crystal, symmetry, system, functional, remark, result, experiment
Tl2CaSe2O8, No. 166, -, MS0, -, electron effective mass 0.63 m_e, -
FeY, No. 194, -, PET-OMat-S (machine-learned potential), -, volume per atom 20.4 Å³ per atom, -
C6Cl4O2, P21/c, +1.5% biaxial strain in the (001) plane, r2SCAN+D3(BJ), -, volume per atom 16.8 Å³ per atom, "unstrained C6Cl4O2 (P21/c): volume 17.01 Å³/atom (100 K, diffraction)"
In4AuAg, No. 38, -, MACE-MPA-0 (machine-learned potential), -, maximum zone-centre vibrational frequency of the computational cell 138.6 cm-1, -
Al5As3Se3, No. 25, -, DFT-LDA, doubtful: it includes the strain energy of another functional's geometry, formation energy -0.65 eV per atom, -
Ga3In5As8, No. 12, -, r2SCAN+SOC, doubtful, D(E) averaged from about 0.4 eV below to about 0.4 eV above E_F 0.456 states/eV per atom, -
NbAlSr2O6, No. 225, biaxially strained by +3% in the (001) plane, PET-OMat-S (machine-learned potential), -, volume per atom 12.7 Å³ per atom, -
Au2IrMg3, No. 123, -, PET-OMat-S (machine-learned potential), without LO-TO splitting, highest-frequency Γ mode without LO–TO splitting 311 cm-1, -